Computed values

Formula & Symmetry & System & Theory & Remark & Result & lab value \\
\hline
MgAgSb & P6₃mc & - & HSE & - & computed band gap 0.0 eV & MgAgSb (I-4c2): band gap = 0.16 eV (estimate from experiment) \\
NbRhIr₂ & P4/mmm & on the lattice of NbRhCo2 & GGA-PBEsol & without LO-TO splitting & highest zone-center phonon 292 cm⁻¹ & - \\